{"formula": "ZnPbAsSb", "sg": "Cc", "xc": "vdW-DF-C09", "cell volume per atom [Å³ per atom]": 29.7}
{"formula": "Al₅P₂AsBi₂", "sg": "C2", "xc": "GGA-PBEsol", "B0 [GPa]": 64}
{"formula": "Li4HF3", "sg": "Pm-3m", "xc": "PET-MAD-S 1.6 (machine-learned potential)", "remark": "without LO-TO splitting", "highest phonon wavenumber at q = 0 (without LO–TO splitting) [1/cm]": 970}
{"formula": "zinc-blende CdTe", "sg": "F-43m", "xc": "bond-order (force field)", "cell volume per atom [Å³ per atom]": 34.1, "measured": "volume = 34.01 Å³/atom (diffraction)"}